{"compound": "monoclinic Sc₈TiGa₂", "space_group": "C2/m, No. 12", "method": "r2SCAN", "volume per atom [Å^3/atom]": 21.9}
{"compound": "orthorhombic Ti₃CrAl₂", "space_group": "Cmmm, No. 65", "method": "r2SCAN", "volume per atom [Å^3/atom]": 15.2}
{"compound": "PdAuZn", "space_group": "Cm", "method": "r2SCAN", "volume per atom [Å^3/atom]": 15.3}
{"compound": "tetragonal ZrVPt₆", "space_group": "P4/mmm, No. 123", "method": "r2SCAN", "volume per atom [Å^3/atom]": 15.6}
{"compound": "Nb6NiGa2", "space_group": "P-62m", "method": "r2SCAN", "volume per atom [Å^3/atom]": 16.8}
{"compound": "rhombohedral In₅Cl₉", "space_group": "R3̄c, No. 167", "method": "r²SCAN+rVV10", "volume per atom [Å^3/atom]": 26.8, "experimental value": "volume 28.01 Å³/atom (diffraction)"}
{"compound": "trigonal CsZnPuCl₆", "space_group": "P312, No. 149", "method": "r²SCAN+rVV10", "volume per atom [Å^3/atom]": 33.5}
{"compound": "tetragonal Fr₃Na₂F₅", "space_group": "I4/mmm, No. 139", "method": "r2SCAN", "volume per atom [Å^3/atom]": 22.3}